| crystal | symmetry | case | method | volume [Å³/atom] | experiment |
|---|---|---|---|---|---|
| tetragonal CoAgAl | I4mm, No. 107 | - | PBE | 14.0 | - |
| wurtzite GaN | P6_3mc, No. 186 | +3.6% biaxial strain in the (0001) plane | SevenNet-0 (machine-learned potential) | 12.3 | unstrained GaN (P63mc): volume 11.52 Å³/atom (diffraction) |